DFT results

compound & space group & case & method & remark & result & experiment \\
\hline
Pd₄Se₃S₅ & R3, No. 146 & biaxial ε∥ = +3%, (10-10) plane & GGA-PBEsol & doubtful: the average over energy may be far from the value at the Fermi level itself, and can even change the other way & density of states within about 0.4 eV of the Fermi energy 0.567 states/eV per atom & - \\
GdLaCu2Ge4 & Immm & - & PBE+U & - & unit cell dimension a 4.376 angstrom; lattice constant b 8.644 angstrom; lattice parameter c 16.68 angstrom & - \\
K2TeOF4 & Cmcm & - & r²SCAN & - & theoretical lowest direct band-gap energy E_dir 5.482 eV & - \\
tantalum(III) nitride & P-6m2, No. 187 & in the MoN lattice & GGA-PBE & - & theoretical VBM–CBM gap 0.00 eV & unstrained TaN (ε, hexagonal B35): band gap = 0 eV (a metal, no gap) \\
CoSO4 & Cmcm & spins ferromagnetic & r²SCAN & - & maximum spin magnetic moment on a single atom 2.731 Bohr magnetons & CoSO4 (CrVO4 type, Cmcm): ordered moment = 3.3 μB (for Co) \\
SrZn₂N₂ & P2/m, No. 10 & uniaxial strain ∥ [100]: +1.6% & GGA-PBEsol & - & V/N 14.6 Å³ per atom & - \\
Hf₂SnGeO₈ & Cmmm, No. 65 & biaxial ε∥ = +1%, (001) plane & GGA-PBEsol & - & longest Sn–neighbour distance in the first coordination sphere 2.098 angstrom; (001) out-of-plane strain -0.609 % & - \\
Ag₂TaNbO₆ & R3, No. 146 & +2.4% biaxial strain parallel to (11-20), zero out-of-plane strain & r²SCAN & - & average nearest-neighbor distance 2.017 angstrom; minimum first-shell coordination distance d_min of Ta 1.890 angstrom; longest Ta–neighbour distance in the first coordination sphere 2.192 angstrom & - \\
zinc-blende gallium(III) antimonide & - & biaxial ε∥ = +1.5%, (110) plane & revPBE+D3(BJ) & - & min. optical phonon freq. at Γ (imag. as negative) 221.6 cm⁻¹ & - \\
AgCuMn₂As₂ & Pmm2, No. 25 & - & GGA-PBEsol & - & theoretical VBM–CBM gap 0.00 eV & - \\
CuPt-ordered InGaP₂ & R3m, No. 160 & - & GLLB-SC & - & conduction-band effective mass 0.12 mₑ & InGaP2 (partially ordered, R3m): electron mass = 0.08 m_e (film, from linear shift of interface free-electron to acceptor line in GaAs/InGaP2 heterostructure, magneto-photoluminescence) \\
TiPtGe & F-43m & on the lattice of HfPtGe & GGA-PBE & - & total (electronic + ionic) dielectric constant 28.8 & - \\
iron monosulfide & - & 2D sheet & GGA-PBE & - & density of states within about 0.2 eV of the Fermi energy 0.493 states/eV per atom & - \\
FeCoNi₂ & Pmm2, No. 25 & - & r²SCAN & - & density of states within about 0.2 eV of the Fermi energy 0.578 states/eV per atom; spin polarisation in the vicinity of the Fermi level -51.19 %; maximum spin magnetic moment on a single atom 3.029 Bohr magnetons & - \\
CdZnAsI & R3m & -2% biaxial strain in the (0001) plane & PET-OMAD-S (machine-learned potential) & - & min. optical phonon freq. at Γ (imag. as negative) 36.31 cm⁻¹ & - \\
InGaN₂ & R-3m, No. 166 & under 16 GPa & GGA-PBEsol & without LO-TO splitting & maximum zone-center phonon frequency (no LO-TO splitting) 625 cm⁻¹ & - \\
β-titanium & - & - & r²SCAN & doubtful: the cell is unstable against strain in DFT & second-order elastic constant C11 86.45 GPa; second-order elastic constant C12 124.9 GPa; second-order elastic constant C44 42.51 GPa & - \\
Sn₅Ge₃Si₂ & Cm, No. 8 & biaxial ε∥ = +0.5%, (001) plane & PET-OMat-S (machine-learned potential) & - & V/N 29.3 Å³ per atom & - \\
rock-salt barium monotelluride & Fm-3m, No. 225 & uniaxial strain ∥ [001]: -2.4% & GGA-PBE & - & V/N 43.7 Å³ per atom & unstrained BaTe (Fm-3m): volume = 42.62 Å³/atom (diffraction) \\
K₂PtSeS & Pmmm, No. 47 & - & GW (G0W0@PBE) & - & theoretical VBM–CBM gap 2.38 eV & - \\
lanthanum lutetium oxide & R-3c, No. 167 & - & HSE & - & theoretical VBM–CBM gap 5.67 eV & LaLuO3 (Pnma): optical gap = 5.6 eV (at an unstated temperature, on a single crystal) \\
MnPtTe₂ & Pmma, No. 51 & +2% strain along [100], no Poisson relaxation & GGA-PBEsol & - & average nearest-neighbor distance 2.765 angstrom; minimum first-shell coordination distance d_min of Mn 2.752 angstrom; longest Mn–neighbour distance in the first coordination sphere 2.813 angstrom & - \\
GaB₅P₃As₃ & P3m1, No. 156 & +1.5% strain along [0001], no Poisson relaxation & r²SCAN & - & theoretical VBM–CBM gap 0.00 eV & - \\
TiSi5N8 & I-4 & - & LDA & - & calculated density 3.610 g/cc; average nearest-neighbor distance 1.741 angstrom; unit cell dimension a 6.521 angstrom; lattice parameter c 6.496 angstrom; average distance from the Ti site to its 4 nearest neighbors 1.868 angstrom & - \\
HfTaNb₂C₄ & C2/m, No. 12 & - & MACE-MPA-0 (machine-learned potential) & without LO-TO splitting & maximum zone-center phonon frequency (no LO-TO splitting) 681 cm⁻¹ & - \\
arsenous iodide & R-3, No. 148 & uniaxial strain ∥ [1-100]: -1.6% & r²SCAN+D3(BJ) & doubtful & hole effective mass (harmonic mean over directions) 1.200 mₑ & - \\
HfZr₃O₈ & Pmm2, No. 25 & uniaxial strain ∥ [010]: -0.8% & GGA-PBEsol & - & unit cell dimension a 3.596 angstrom; lattice constant b 7.098 angstrom; lattice parameter c 5.169 angstrom; calculated density 7.303 g/cc; average nearest-neighbor distance 2.067 angstrom; minimum first-shell coordination distance d_min of O 2.055 angstrom & - \\
magnesium metagermanate & P4mm, No. 99 & under 0.5 GPa & PBE+D3(BJ) & - & V/N 11.3 Å³ per atom & MgGeO3 (C2/c) at ambient pressure: volume = 10.88 Å³/atom (293 K, diffraction) \\
Ga2AsSb & P-4m2 & on the lattice of In2AsSb & r²SCAN+D3(BJ) & - & bulk modulus B 20 GPa & - \\
In₂Ga₃Al₃N₈ & Pm, No. 6 & -1.5% biaxial strain parallel to (001), zero out-of-plane strain & HSE06@PBE & - & theoretical VBM–CBM gap 2.29 eV & - \\
1T-iridium ditelluride & - & - & GGA-PBE & - & V/N 25.2 Å³ per atom & IrTe2 (C2): volume = 23.77 Å³/atom (100 K, diffraction) \\
rutile-type silicon(IV) oxide & - & +2.25% shear deformation between [110] and [001] & GW (G0W0@PBE) & - & theoretical VBM–CBM gap 7.84 eV & unstrained SiO2 (P42/mnm): optical gap = 8.75 eV (single crystal, 290 K, optical absorption threshold) \\